Simulation summary

Task: estimate the HSE12s result for Ti2TaGe3 in Pmmm (remark: without LO-TO splitting).
Answer: highest-frequency Γ mode without LO–TO splitting 292 cm^-1

Q: What does GGA-PBEsol give for Hf2NbC3 in P-3m1 (remark: without LO-TO splitting)?
A: The highest-frequency Γ mode without LO–TO splitting is 647 cm^-1.

Task: estimate the HSE06+D3(BJ) result for Au2BrI in P-421m (uniaxial [110] strain of -0.5%) (remark: without LO-TO splitting).
Answer: highest-frequency Γ mode without LO–TO splitting 239 cm^-1

Experimentally, unstrained MgSiO3 (R-3) has a highest zone-centre phonon of 802 cm⁻¹ (powder, 293 K, Raman spectroscopy).
Q: What does HSE06 give for akimotoite (magnesium metasilicate) in R-3 (+6.75% shear, axes [11-20] and [0001]) (remark: without LO-TO splitting)?
A: The highest-frequency Γ mode without LO–TO splitting is 842 cm^-1.

Task: estimate the WC result for YCuOSe in P4/nmm (pressure: 5 GPa) (remark: without LO-TO splitting).
Answer: highest-frequency Γ mode without LO–TO splitting 551 cm^-1

Q: What does HISS give for τ-MnAl in P4/mmm (remark: doubtful; without LO-TO splitting)?
A: The highest-frequency Γ mode without LO–TO splitting is 270 cm^-1.

Q: What does PET-OMAD-S (machine-learned potential) give for V3Cr2W7 in Immm (remark: without LO-TO splitting)?
A: The highest-frequency Γ mode without LO–TO splitting is 301 cm^-1.

Q: What does HSE06 give for MgNi in P4/mmm (remark: without LO-TO splitting)?
A: The highest-frequency Γ mode without LO–TO splitting is 280 cm^-1.

Task: estimate the GGA-PBEsol result for Zn4SeS2Te in Cm (+2.4% uniaxial strain along [100]) (remark: without LO-TO splitting).
Answer: highest-frequency Γ mode without LO–TO splitting 293 cm^-1

Q: What does SevenNet-0 (machine-learned potential) give for K3H2Br in P-3m1 (remark: without LO-TO splitting)?
A: The highest-frequency Γ mode without LO–TO splitting is 604 cm^-1.

Q: What does r²SCAN give for NaPt2S3 in R-3m (remark: without LO-TO splitting)?
A: The highest-frequency Γ mode without LO–TO splitting is 355 cm^-1.

Q: What does r2SCAN+D3(BJ) give for Hf2SnPtSe8 in P2/m (uniaxial [100] strain of -2.4%) (remark: without LO-TO splitting)?
A: The highest-frequency Γ mode without LO–TO splitting is 251 cm^-1.